Simulation summary

1. BiRhO3 (space group Pnma), (001) surface, 5.3 Å film: DFT-PBEsol calculated band gap 0.27 eV; vs experiment: bulk BiRhO3 (Pnma): band gap = 1.3 eV (powder, diffuse reflectance)
2. orthorhombic GaAlSe3 (space group Cmc2_1), sheet, 2-layer stack: rVV10 cleavage energy 0.36 J/m2
3. LaScP (space group I4/mmm): DFT-r2SCAN lattice constant a 4.239 Å, lattice constant c 15.82 Å
4. triclinic ScPS4 (space group P-1), sheet, 1L: GLLB-SC hole mass (harmonic mean over directions) 1.667 m_e
5. monoclinic Sc2S3 (space group C2/c): r²SCAN+D3(BJ) calculated band gap 1.28 eV; vs experiment: Sc2S3 (Fddd): band gap = 2.8 eV
6. monoclinic Ba2ZnAsSb (space group P2_1/m): DFT-HSE06 mean distance from Sb to its 2 nearest neighbours 2.726 Å
7. hexagonal Au7Cu2 (space group P-62m), neutral V_Au (11-fold site), 27-atom supercell: DFT-HSE06 (remark: doubtful) density of states within about 0.4 eV of the Fermi level 0.264 states/eV per atom
8. tetragonal CsKPdH2 (space group I4mm), neutral V_H (5-fold site), 25-atom cell, μi = μi(pure element): vdW-DF-C09 formation energy 1.68 eV
9. InS (space group Pnnm), Ge substituting for S, 1 in 16: DFT-r2SCAN substitution energy 2.89 eV
10. cubic K2FeO6I (space group Fm-3m): rMS-RPBEl (remark: not the ground state) largest spin moment on one atom 4.049 μB
11. orthorhombic VIr2Al8 (space group Immm): DFT-PBEsol formation energy -0.55 eV/atom
12. HfNb2Ge (space group Cmcm), (001) surface, 6.1 Å film: DFT-HSE06 (remark: doubtful: it includes the strain energy of another functional's geometry) surface energy 2.48 J/m2
13. Ca4Pt2Pd (space group R-3m), (0001) surface, 7.9 Å film: DFT-r2SCAN surface energy 0.59 J/m2
14. glaserite-type K3ScV2O8, neutral v_O (2-fold site), 42-atom supercell: DFT-HSE06 (remark: doubtful: a hybrid seldom loses a moment, so this one has probably kept a false state from its start) calculated widest gap near the Fermi level 2.987 eV, calculated gap between filled and empty levels 1.857 eV, net spin moment of the cell 0.000 μB, largest spin moment on one atom 0.000 μB
15. Ta2Pt2Se5Te3 (space group P3m1), Br substituting for Se (site 5 of 5), 1 in 20: DFT (LDA) (remark: doubtful: it includes the strain energy of another functional's geometry) substitution energy -0.12 eV
16. tetragonal Pd8Sn (space group I4/mmm), (110) surface, 17.6 Å thick: vdW-DF-C09 density of states within about 0.2 eV of the Fermi level 1.091 states/eV per atom